First-principles data

At the PBEsol+DMFT level, Hf2MnCo3 (space group R-3m) (-1.5% biaxial strain in the (0001) plane, other dimensions held) shows a largest screened d-shell local moment in the paramagnetic phase of 1.474 Bohr magnetons, a max. d-shell μ_inst of 2.400 Bohr magnetons and a mass enhancement factor of 2.103.
At the HSE06 level, ordered Mg0.2Zn0.8Se0.4Te0.6 (space group R3m) (uniaxial strain ε = +1% along [11-20]) shows a theoretical minimum direct band gap of 1.566 eV.
According to r2SCAN+D3(BJ), Ga4Al2P3As3 (space group Pm) (+3.6% uniaxial strain along [100], other dimensions held) has an effective mass of electrons of 0.20 m_e.
At the HSE06 level, Pd2NiSi4 (space group C2/m) (uniaxial strain ε = -1.6% along [100]) shows an average DOS within approximately ±0.2 eV of the Fermi level of 0.266 states/eV per atom, an E_strain of 1.206 meV/atom and a σ_uniaxial (tensile > 0) of -1.607 GPa.
At the HSE06 level, Ta3Pd (space group Cmmm) (at 12 GPa) shows an average volume per atom of 16.2 Å³/atom.
At the PBEsol+DMFT level, IrRh6In (space group P4/mmm) (+3% uniaxial strain along [001], other dimensions held) shows a largest screened d-shell local moment in the paramagnetic phase of 0.129 Bohr magnetons, a max. d-shell μ_inst of 1.320 Bohr magnetons and a mass enhancement factor of 1.183.
At the SevenNet-0 (machine-learned potential) level, BaSi2 (space group P4332) (+0.75% biaxial strain in the (001) plane) (remark: without LO-TO splitting) shows a top zone-centre optical mode of 266 cm⁻¹. Measurements on BaSi2 (orthorhombic, Pnma) find a highest zone-centre phonon of 486 cm⁻¹ (film, Raman microscopy).
According to r2SCAN, ordered In0.25Ga0.5Al0.25Sb (space group I-4) has a theoretical band gap Eg of 0.66 eV.